First-principles data

| compound | space group | system | method | result | observed |
|---|---|---|---|---|---|
| NaN3 | R-3m | +3% uniaxial strain along [0001] | GW (G0W0@PBEsol) | calculated band gap 7.56 eV | - |
| WC-type molybdenum monocarbide | - | - | PBEsol | density of states within about 0.2 eV of the Fermi level 0.208 states/eV per atom; mean Fermi velocity 5.781 10⁵ m/s; Drude plasma energy (mean over directions) 4.294 eV; Drude plasma energy (in the basal plane) 4.451 eV; Drude plasma energy (along c) 3.961 eV; resistivity times mean free path, ρλ (mean over directions) 16.10 10⁻¹⁶ Ω m² | - |
| YAg2B2C | I4/mmm | - | PET-OMat-S (machine-learned potential) | bulk modulus 129 GPa | - |
| wurtzite magnesium telluride | - | - | HSE06 | calculated band gap 3.28 eV | band gap = 3.49 eV (β, wurtzite, direct) |
| Hf2CN | P4/mmm | - | r2SCAN | volume 12.0 Å³/atom | - |
| rocksalt zirconium(III) nitride | - | - | PBE | density of states within about 0.2 eV of the Fermi level 0.339 states/eV per atom; mean Fermi velocity 10.06 10⁵ m/s; Drude plasma energy (mean over directions) 8.711 eV; resistivity times mean free path, ρλ (mean over directions) 6.684 10⁻¹⁶ Ω m² | ZrN (Fm-3m): plasma energy = 7.66 eV (film, 295 K, Drude-Lorentz fit to published optical spectra) |
| zincblende aluminum monophosphide | F-43m | - | PBEsol | mean lattice thermal conductivity at 300 K 86.11 W/(m K); mean lattice thermal conductivity at 300 K with a single isotope of each element 86.11 W/(m K) | thermal conductivity = 0.9 W/(cm K), or 90 W/(m K) (300 K) |
| trigonal MgZnO2 | P3m1 | [0001] axis strained uniaxially by +3% | PBEsol | calculated band gap 1.63 eV | Mg0.5Zn0.5O (alloy): band gap = 4.5 eV (film) |
| hexagonal TiWN2 | P-6m2 | lattice parameters set to HfWN2 values | PBEsol | lowest optical phonon at the zone centre (negative if imaginary) 177.6 cm⁻¹ | - |
| tetragonal TiTaGe2 | P4/mmm | - | MACE-MPA-0 (machine-learned potential) | lowest optical phonon at the zone centre (negative if imaginary) 42.49 cm⁻¹ | - |
| rocksalt barium monosulfide | Fm-3m | pressure: 0.5 GPa | LDA | bulk modulus 53 GPa | BaS (Fm-3m) at ambient pressure: bulk modulus = 39.42 GPa (powder) |
| trigonal HfWCN | P3m1 | - | PET-OMAD-S (machine-learned potential) | volume 11.0 Å³/atom | - |
| aluminium antimonide | - | [001] axis strained uniaxially by -1.5% | PET-OMat-S (machine-learned potential) | energy relative to the unstrained cell 0.992 meV/atom; uniaxial stress, positive in tension -0.714 GPa | - |
| lithium fluoride | - | pressure: 15 GPa | GW (G0W0@PBE) | calculated band gap 15.20 eV | LiF (Fm-3m) at ambient pressure: band gap = 14.2 eV |
| hexagonal lanthanum monosulphide | P63/mmc | - | LDA (VWN) | mean Fermi velocity 3.679 10⁵ m/s | - |
| WMoC | R3m | - | PBEsol | bulk modulus 319 GPa | - |